With DFT-LDA, we obtain for HfN (No. 194) (remark: doubtful) an average electron speed at the Fermi level of 5.085 10⁵ m/s.

Calculations on the (100) surface of MgCuS<sub>2</sub> (No. 12) (10.0 Å thick) with DFT (PBEsol) yield a surface energy γ of 0.5 J m-2.

With SevenNet-0 (machine-learned potential), we obtain for a neutral N vacancy in a sheet of AlN (32-atom cell, Al-rich) a formation energy of 2.8 eV.

Calculations on a neutral Ga vacancy in GaInAsSb (Pmm2) (32-atom cell, from the pure elements) with PET-OMAD-S (machine-learned potential) yield a formation energy of 2.0 eV.

Calculations on TiSiO<sub>4</sub> (No. 3) with DFT (PBE) (remark: doubtful) yield a CBM effective mass of 5.32 m_e.

Calculations on MnTe (No. 164) (with -3% equibiaxial strain applied parallel to (0001)) with DFT (PBEsol) yield an electronic DOS in a window of about ±0.4 eV centered on the Fermi energy of 0.207 states/eV per atom and a maximum site-projected spin moment of 4.018 Bohr magnetons. In the lab, unstrained MnTe (P63/mmc) shows an ordered moment of 4.62 μB (single crystal, for Mn, 2 K, single-crystal neutron diffraction).

Calculations on the (11-20) surface of MnEuO<sub>2</sub> (No. 166) (3.4 Å thick) with PET-OMat-S (machine-learned potential) (remark: not the ground state) yield a surface energy γ of 0.6 J m-2.

With DFT (PBEsol), we obtain for the (110) surface of SiO2 (I-4) (12.5 Å film) an electron affinity χ of 4.5 eV. In experiments on SiO2 (phase not stated), the electron affinity is 0.9 eV.

With DFT (PBEsol), we obtain for a neutral vanadium interstitial in V<sub>2</sub>Zr<sub>2</sub>GeSi (No. 99) (supercell of 24 atoms) a maximum change in position of a host atom of 0.927 angstrom.

Calculations on Zr<sub>2</sub>As<sub>3</sub>P (No. 6) with DFT (PBE) yield a bulk elastic modulus of 114 GPa.

Calculations on the (001) surface of NaCl-type BiY (9.4 Å thick) with DFT (PBE) yield a WF of 3.8 eV.

With PBE+D3(BJ), we obtain for Mg2SSe (P-4m2) a computed widest DOS gap near the Fermi level E<sub>F</sub> of 2.734 eV and a computed ε(lowest unoccupied) − ε(highest occupied) of 2.734 eV.